DFT results

DFT (PBE) gives In_Zr in reidite (ZrSiO4) (with 25% indium) a net spin moment of the cell of 0.998 μB and a largest spin moment on one atom of 0.077 μB.
In the lab, InSe (layered bulk crystal, polytype not specified, R3m) shows a band gap of 1.35 eV (optical transmission). HSE06@PBE predicts that orthorhombic indium selenide InSe in Pnnm (remark: doubtful: the k-points may have missed a band edge, or a crossing of bands) has a theoretical band gap of 1.0 eV.
rev-vdW-DF2 predicts that In substituting for Nb in NbWSe3Te in P3m1 (1 in 4) (remark: doubtful: it includes the strain energy of another functional's geometry) has a substitution energy of 2.8 eV.
DFT (PBEsol) predicts that the (10-10) surface of MoAl5 in P6322 (8.5 Å film) has a work function of 4.2 eV.
In the lab, SiO2 (amorphous) shows a mean surface energy of 0.259 J/m² (296 K, surface enthalpy, dried precipitated silica gel, heat of solution calorimetry). DFT (PBE) gives a (100) slab of orthorhombic SiO2 in Pna2_1 (10.3 Å thick layer) a surface energy of 1.9 J/m².
SevenNet-l3i5 (machine-learned potential) gives cubic scandium magnesium carbide Sc3MgC in Pm-3m a bulk modulus of 89 GPa.
DFT-LDA gives a (001) slab of monoclinic nickel indium antimonide Ni3In2Sb2 in C2/m (14.9 Å thick layer) (remark: doubtful: it includes the strain energy of another functional's geometry) a surface energy of 0.9 J/m².
DFT-LDA predicts that orthorhombic Ni2GeSi in Pmc2_1 (remark: doubtful: it includes the strain energy of another functional's geometry) has a formation energy of -0.5 eV per atom.
PET-OMAD-S (machine-learned potential) gives Zn substituting for Al in B2 NiAl in Pm-3m (1 in 16) a substitution energy of 0.7 eV.
r2SCAN meta-GGA predicts that As_Se in a sheet of iron selenide FeSe (with 5.56% arsenic) (remark: doubtful) has a work function of 4.5 eV.
DFT (PBEsol) gives the (11-20) surface of SrBiSbO6 in P312 (10.9 Å film) an ionization potential of 7.1 eV.
DFT (PBEsol) gives a (100) slab of orthorhombic platinum nickel silicide PtNiSi2 in Pmn2_1 (7.0 Å thick layer) a density of states within about 0.2 eV of the Fermi level of 0.409 states/eV per atom.
DFT (PBEsol) predicts that a (110) slab of intermetallic ScAg (≈10 Å thick, Sc → Zn substitution at the outermost Sc sites) has a work function of 4.2 eV.
Measurements on Sb (R-3m) find a work function of 4.7 eV. PW91 predicts that the (0001) surface of rhombohedral Sb in R-3m (14.7 Å film) has a work function of 4.3 eV.
DFT (PBEsol) gives a (110) slab of B2 SiRu (6.2 Å thick layer) a density of states within about 0.2 eV of the Fermi level of 0.530 states/eV per atom.
DFT (PBEsol) gives hexagonal zirconium tungsten carbide ZrWC2 in P-6m2 a bulk modulus of 309 GPa.
MACE-MPA-0 (machine-learned potential) gives RuAsP in Pmn21 a bulk modulus of 181 GPa.
PW91 gives a (100) slab of orthorhombic tantalum oxide Ta2O5 in Cmmm (5.8 Å thick layer) (remark: doubtful: it includes the strain energy of another functional's geometry) a surface energy of 0.7 J/m².
HSEsol gives monoclinic tantalum niobium oxide TaNbO5 in Pm a theoretical widest gap near the Fermi level of 3.091 eV and a theoretical gap between filled and empty levels of 3.091 eV.
r²SCAN+D3(BJ)-ATM gives hexagonal ReB2 in P6_3/mmc a density of states within about 0.2 eV of the Fermi level of 0.201 states/eV per atom.
r2SCAN meta-GGA gives cubic tin telluride SnTe2 in Pa-3 (remark: doubtful) a density of states within about 0.4 eV of the Fermi level of 0.567 states/eV per atom.
MS2 predicts that a (001) slab of rock-salt AlAs (10.5 Å thick layer) (remark: doubtful: it includes the strain energy of another functional's geometry) has a surface energy of 0.5 J/m².
DFT (PBEsol) gives a neutral C interstitial in α-MoSi2 in I4/mmm (27-atom cell, Si-rich) a formation energy of 4.3 eV.
r2SCAN meta-GGA gives a neutral O vacancy (site 2 of 3) in BaSrNb2O6 in P4/mmm (30-atom cell, from the pure elements) (remark: doubtful: it includes the strain energy of another functional's geometry) a formation energy of 6.1 eV.